trigonal MgAl2SiO6 [P-3m1, No. 164], +3% (0001) biaxial strain | r2SCAN0 | calculated band gap: 3.40 eV
tetragonal Nb2O5 [I4/mmm, No. 139] | r2SCAN meta-GGA | volume: 18.8 Å³/atom; vs experiment: Nb2O5 (C2/c): volume 11.91 Å³/atom (diffraction)
orthorhombic Hf2ZrTiO8 [C222, No. 21], +1.5% equibiaxial strain in (001), other strain components zero | DFT (PBE) (remark: doubtful) | hole mass (harmonic mean over directions): 2.311 m_e
tetragonal Fe4V4Si7 [I4/mmm, No. 139] | DFT (PBE) | volume: 12.2 Å³/atom
monoclinic W4SeS7 [Cm, No. 8], -1.2% (100) biaxial strain | PBE+D3(BJ) | hole mass (harmonic mean over directions): 0.711 m_e | energy relative to the unstrained cell: 5.042 meV/atom | mean in-plane stress, positive in tension: -3.686 GPa
4H-SiC [P63mc, No. 186], ε = +1% along [0001], all other strain components zero | r2SCAN meta-GGA | energy relative to the unstrained cell: 1.784 meV/atom | uniaxial stress, positive in tension: 5.642 GPa
hexagonal NbReS4 [P-6m2, No. 187], at 6 GPa | r2SCAN+rVV10 | density of states within about 0.2 eV of the Fermi level: 0.698 states/eV per atom
monoclinic CuGaSSe [Cc, No. 9] | AM05+U | mean electron effective mass: 0.13 m_e
tetragonal CdCoO2 [P4/mmm, No. 123] | PET-OMat-S (machine-learned potential) (remark: not the ground state) | bulk modulus: 143 GPa
hexagonal Y2OTe2 [P-6m2, No. 187] | MACE-MPA-0 (machine-learned potential) | shear modulus (Hill average): 6.22 GPa | Young's modulus (Hill average): 17.92 GPa | elastic constant C11: 60.97 GPa | elastic constant C12: 59.61 GPa | elastic constant C13: 21.89 GPa | elastic constant C33: 124.1 GPa
rhombohedral MgZnGe2O6 [R3, No. 146], -1% (0001) biaxial strain | HSE06@PBE | calculated band gap: 5.05 eV
GaScO3 [P3m1] | DFT (PBEsol) | density: 4.917 g/cm³ | mean distance to the nearest neighbour: 2.008 Å | lattice constant a: 3.126 Å | lattice constant c: 6.493 Å | mean distance from the Ga site to its 6 nearest neighbours: 2.097 Å